{"compound": "orthorhombic SRO", "experiment": "band gap = 0 eV (a metal, no gap)", "method": "r2SCAN+DMFT at 600 K, paramagnetic", "instantaneous local moment by DMFT [μB]": 1.81, "lasting local moment by DMFT [μB]": 1.13, "paramagnet's gap by DMFT [eV]": 0.0}
{"compound": "Co3Rh4Zr", "space_group": "P4/mmm, no. 123", "method": "r2SCAN", "formation energy [eV/atom]": -0.24}